First-principles data

SCAN run on AuNaCl4 in C2/c, No. 15 (remark: doubtful) finished: harmonic mean of the directional hole effective masses = 2.295 m0
PET-MAD-S 1.6 (machine-learned potential) run on GaIn4P4Sb in R3m, No. 160 finished: V/N = 26.2 A^3/atom
DFT (PBEsol) run on CuBiBaS3 in Cmcm, No. 63 finished: theoretical minimum direct band gap = 1.622 eV
DFT-LDA run on 4H-Ge, [0001] axis strained uniaxially by +3% finished: V/N = 23.1 A^3/atom [lab value: unstrained Ge (Fd-3m): volume 22.64 Å³/atom (298 K, diffraction)]